DFT results

Calculations on a sheet of InSbSe (space group Cm) (2 layers) with HSE03 yield a theoretical minimum direct band gap of 1.644 eV.

Calculations on the (11-20) CdPb2SeTe2 surface (space group P3m1, no. 156) (10.9 Å film) with HISS yield a theoretical minimum direct band gap of 1.700 eV.

Calculations on ordered Mg0.25Cd0.5Zn0.25O (space group C2/m, no. 12) with HSE06 hybrid DFT yield a theoretical minimum direct band gap of 2.344 eV.

With DFT (PBEsol), we obtain for the (10-11) Be2MgN2 surface (space group P-3m1, no. 164) (13.6 Å film) a theoretical minimum direct band gap of 2.833 eV.

Calculations on an atomically thin sheet of CdPbBr2I2 (space group C2/m, no. 12) (2 layers) with HSE06+D3(BJ) yield a theoretical minimum direct band gap of 3.735 eV.

With HSE12+SOC, we obtain for the (100) TlLi2AsS4 surface (space group I-42m, no. 121) (16.5 Å film) a theoretical minimum direct band gap of 2.755 eV.

Calculations on ordered Hf0.5Zr0.5S1.5Se0.5 (space group C2/m, no. 12) with HSE06+D3 yield a theoretical minimum direct band gap of 1.576 eV.

Calculations on the (100) NaK2SbO4 surface (space group I-4, no. 82) (6.1 Å film) with HSE06 hybrid DFT yield a theoretical minimum direct band gap of 4.502 eV.

With r2SCAN meta-GGA, we obtain for the (010) surface of Sc2Te3 (space group C2/m) (6.1 Å film) a theoretical minimum direct band gap of 0.929 eV.

Calculations on the (100) HgCd2S2Te surface (space group I-4m2, no. 119) (10.8 Å film) with DFT-LDA yield a theoretical minimum direct band gap of 0.642 eV.

Calculations on the (100) ordered Sr0.8Ca0.2S surface (space group I4/mmm, no. 139) (6.3 Å film) with HISS yield a theoretical minimum direct band gap of 2.518 eV.

With r2SCAN meta-GGA, we obtain for the (100) ordered Cd0.2Hg0.8S0.2Se0.8 surface (space group Imm2, no. 44) (8.6 Å film) a theoretical minimum direct band gap of 0.933 eV.

With HSE12+SOC, we obtain for the (11-20) ordered In0.25Al0.75P0.5As0.5 surface (space group R3m, no. 160) (10.0 Å film) a theoretical minimum direct band gap of 2.131 eV.

With AM05, we obtain for YTaN2O (space group Pmc21) a theoretical minimum direct band gap of 2.612 eV. As measured, YTaN2O (alloy, Pnma) has a band gap of 2.1 eV (diffuse reflectance).

With r²SCAN+D3(BJ), we obtain for the (001) RhAsS surface (space group P213, no. 198) (11.5 Å film) a theoretical minimum direct band gap of 0.445 eV.

With MS-B86bl, we obtain for Cd2OS (space group Cmc21) a theoretical minimum direct band gap of 0.427 eV.

With r2SCAN meta-GGA, we obtain for the (11-20) Sc2SiSe surface (space group R-3m, no. 166) (3.8 Å film) a theoretical minimum direct band gap of 0.652 eV.

With HSE06 hybrid DFT, we obtain for the (010) surface of Ca3Cu2O5 (space group Immm) (7.6 Å film) a theoretical minimum direct band gap of 0.665 eV.

Calculations on MoK2O2S2 (space group C2/c, no. 15) with HSE06 hybrid DFT yield a theoretical minimum direct band gap of 3.260 eV.

With r²SCAN+D3(BJ), we obtain for SnHf2Se6 (space group C2/m, no. 12) a theoretical minimum direct band gap of 0.930 eV.

With HSE06 hybrid DFT, we obtain for the (010) surface of CaAgSb (space group Pnma) (4.6 Å film) a theoretical minimum direct band gap of 1.003 eV.

With HSE06 hybrid DFT, we obtain for the (100) ordered In0.8Al0.2P0.8Sb0.2 surface (space group I-4m2, no. 119) (8.4 Å film) a theoretical minimum direct band gap of 1.345 eV.

Calculations on a sheet of In2Po5 (space group C2/m) (2 layers) with TASK yield a theoretical minimum direct band gap of 1.554 eV.

With TASK, we obtain for ordered Cd0.5Zn0.5Te (space group Pmc21, no. 26) a theoretical minimum direct band gap of 2.159 eV.